Calculated properties

According to HSE06, rhombohedral La₄Fe₃O₁₂ [R3̄] has a HSE06 band gap of 0.00 eV.
According to r²SCAN, tetragonal CaMnSi [P4/nmm] has a magnetic moment of 0.00 μ_B/atom.
According to r2SCAN+rVV10, tetragonal Zn₄BeTe₅ [I4̄] has a cell volume per atom of 26.9 Å³ per atom.
According to PBE, hexagonal LaNi₂Zn₃ [P6/mmm] has an elastic shear modulus of 37.9 GPa and a Young's modulus of 100 GPa.
At the r²SCAN level, orthorhombic UO₂Cl [Cmcm] shows a D_calc of 6.35 g cm⁻³, a ΔE vs. competing phases of -26 meV per atom and a cohesion energy of 6.20 eV atom⁻¹.
At the r²SCAN level, tetragonal Li₄SnS₄ [I4₁/amd] shows a cell volume per atom of 19.4 Å³ per atom.
At the HSE06 level, PdPt2I6 [P21/c] shows a theoretical lowest direct bandgap of 1.89 eV.
According to r²SCAN, tetragonal LaLuIr₄P₄ [P4/mmm] has a cell volume per atom of 16.6 Å³ per atom.
At the r²SCAN level, cubic ScMg₃ [Fm3̄m] shows a ΔH_f of -0.03 eV atom⁻¹.
At the HSE06 level, tetragonal BeCN₂ [P4₂/mmc] shows a theoretical lowest direct bandgap of 4.42 eV and a D_calc of 2.15 g cm⁻³.
At the HSE06 level, hexagonal InTaSe₂ [P6̄m2] shows a theoretical band gap of 0.00 eV.
According to r2SCAN+rVV10, wurtzite MnTe has a cell volume per atom of 31.0 Å³ per atom. Experiment gives MnTe (P63/mmc) a volume of 24.89 Å³/atom (diffraction).
At the PBE level, trigonal SrMg₂P₂ [P3̄m1] shows a theoretical lowest direct bandgap of 2.18 eV.
At the HSE06 level, RbBiF6 [Fm-3m] shows a ΔH_f of -2.27 eV atom⁻¹.
According to DD-r2SCANH, Si3O4F4 [P212121] has a theoretical band gap of 11.96 eV.
According to PBEsol+DMFT at 600 K with a fixed double counting, paramagnetic, tetragonal KCoCl₄ [I4₁/a] (double counting: fixed, kelvin: 600) has a paramagnetic DMFT band gap of 0.0 eV, a largest persistent on-site moment along one axis in the paramagnetic DMFT solution of 2.8 μB and a max. local √⟨m_z²⟩ (DMFT) of 2.91 μB.
According to r²SCAN, trigonal Pr₂O₂Se [P3̄m1] has a ΔH_f of -3.29 eV atom⁻¹.
According to PBE, tetragonal ZnIn₂S₄ [I4̄2d] has a ΔH_f of -0.59 eV atom⁻¹.
According to r2SCAN+rVV10, tetragonal Ag₂Be₃Te₄ [P4̄m2] has a cell volume per atom of 22.9 Å³ per atom.
According to PBE, trigonal Li₆BeSi₂ [P3m1] has a ΔH_f of -0.20 eV atom⁻¹.
According to r2SCAN+rVV10, CsKCa2Bi2 [Pmn21] has a cell volume per atom of 39.4 Å³ per atom.
At the PBE level, tetragonal Li₈MgGe [P4/nmm] shows a magnetic moment of 0.00 μ_B/atom.
According to r2SCAN+U+rVV10, orthorhombic LiMnO₂ [Cmc2₁] has a magnetic moment of 0.00 μ_B/atom.
According to HSE06+D3, orthorhombic LuBiO₂Se [Cmcm] has a cell volume per atom of 16.7 Å³ per atom.
According to r2SCAN+rVV10, BiTeI [P3m1] has a D_calc of 6.67 g cm⁻³, a ΔE vs. competing phases of -31 meV per atom and a cohesion energy of 2.58 eV atom⁻¹. Experiment gives it a density of 6.91 g/cm³ (experimental density).
According to r²SCAN, monoclinic GdCu₂I₅ [C2] has a D_calc of 5.36 g cm⁻³, a ΔE vs. competing phases of 36 meV per atom and a cohesion energy of 3.14 eV atom⁻¹.
At the HSE06 level, Ba4As2O [I4mm] shows a cell volume per atom of 33.0 Å³ per atom.
At the r²SCAN level, cubic MoC shows a D_calc of 8.65 g cm⁻³, a cohesion energy of 6.46 eV atom⁻¹ and a N(E_F) of 0.58 per eV per atom. In the lab, it shows a density of 9.15 g/cm³ (fcc).
At the HSE06 level, rhombohedral LaMoN₃ [R3c] shows a theoretical lowest direct bandgap of 2.32 eV.
According to PBE, trigonal Ba₂XeO₆ [P3̄m1] has a cell volume per atom of 15.6 Å³ per atom.
At the r2SCAN+rVV10 level, rhombohedral PbSiO₃ [R3̄] shows a magnetic moment of 0.00 μ_B/atom.
According to r²SCAN, monoclinic MnInO₃ [Cc] has a largest local moment of 3.35 μB, a magnetic polarization J of 0.83 T, a magnitude of the spin polarization at the Fermi level of 100 % and an energy of the lowest non-ferromagnetic order relative to the ferromagnetic state of 14.2 meV per magnetic atom. As measured, MnInO3 (P63cm) has an ordered moment of 3.25 μB (for Mn, at 1.5 K, by neutron diffraction, on a powder).